DFT results

YRh2Ga2 (#129), (100) facet, 6.3 Å thick film | PBEsol | surface energy σ 1.6 J/m²
Al2Te5 (#12), 2D sheet, 3-layer slab | r2SCAN+D3(BJ) | ionization potential 5.0 eV
RuRh2 (#139), neutral Rh vacancy (V_Rh), 27-site supercell, μ_Ru at the Ru-rich limit | optB86b-vdW (remark: doubtful: it includes the strain energy of another functional's geometry) | ΔE_f 2.7 eV
MnGeO3 (C2/c) | TM (remark: not the ground state) | largest atomic spin magnetic moment 4.496 μ_B; vs experiment: ordered moment 4.29 μB (for Mn, 4 K, neutron powder diffraction)
BaCaZnSe3 (#63), neutral Ca vacancy (V_Ca), 36-atom supercell | LDA (remark: doubtful: the moment doesn't fit the electron count, so bands are partly filled on this k-mesh) | computed maximum gap around the Fermi energy 1.930 eV | computed energy gap between occupied and unoccupied states 0.000 eV
Au2AgZn (#123) | PBEsol | mean atomic volume 16 Å³/atom
CuZnF5 (C2/c), Cl substituting for F (site 1 of 3), 1 in 20 | PBEsol+DMFT (remark: not the ground state) | largest persistent d-electron local moment in the paramagnet 1.828 μ_B | instantaneous d-shell moment (maximum over sites) 1.870 μ_B
CsFeF4 (Pbcm), Co substituting for Fe, 25% Co | PBEsol (remark: not the ground state) | cell length a 6.406 angstrom | unit cell dimension b 7.802 angstrom | cell parameter along the c axis 7.873 angstrom | average distance from the dopant site to its 6 nearest neighbors 1.948 angstrom | ΔV/V (per-atom volumes) -0.840 %
BaSrMnO4 (#107), Y substituting for Sr (Y_Sr), 1 out of 4 | r²SCAN | substitution energy -1.9 eV
Zn7S3Se4 (Imm2) | PBEsol | formation enthalpy -0.7 eV/atom
CuAsSe2 (#62), 2D sheet, 2-layer slab | MACE-MPA-0+D3(BJ) (machine-learned potential) | energy of cleavage 0.7 J/m²
ThOPo (#129) | r2SCAN+D3(BJ) | direction-averaged hole mass m_h (harmonic mean) 0.315 m_0
ReGaSi (#129), Sn substituting for Ga (Sn_Ga), 1 out of 16 | r²SCAN | computed maximum gap around the Fermi energy 0.277 eV | computed energy gap between occupied and unoccupied states 0.000 eV
PbBiO2Cl (#11), As substituting for Bi (As_Bi), 1 out of 8 | r2SCAN+rVV10 | substitution energy 0.8 eV
MgAgSe2O6 (C2/m) | LDA | average DOS within approximately ±0.4 eV of the Fermi level 0.218 states/eV per atom
KAt (#225), (110) facet, 12.7 Å thick film | r²SCAN | ionization potential 5.3 eV
MgLaPt4Al2 (#166) | r²SCAN | cell length a 4.290 angstrom | cell parameter along the c axis 26.91 angstrom | density 11.58 g/cm³ | average nearest-neighbour interatomic distance 2.659 angstrom | minimum interatomic distance 2.570 angstrom
MgH2OCl2 (#62), (001) facet, 16.9 Å thick film | HSE12 | electron affinity (EA) 3.1 eV
Ba2AgIn2 (#12), Cd substituting for In (Cd_In) (3-fold site), 1 out of 12 | rev-vdW-DF2 | average DOS within approximately ±0.4 eV of the Fermi level 0.603 states/eV per atom
ZrTiSe2Te2, neutral Se vacancy (V_Se) in a sheet, 36-atom supercell | PBEsol | computed energy gap between occupied and unoccupied states 0.000 eV
SrCaSb (I4/mmm), (100) surface, 4.8 Å film | HSE06 | ionization potential 2.5 eV
Mg3PdGa2Al3 (P-62m), (10-10) surface, 11.9 Å film | rev-vdW-DF2 (remark: doubtful: it includes the strain energy of another functional's geometry) | surface energy σ 1.1 J/m²
WNi2 (#191), (10-10) facet, 3.5 Å thick film | BEEF-vdW | net spin moment 0.5 μ_B/atom
InGa4P4As (Cm) | r²SCAN | formation enthalpy -0.5 eV/atom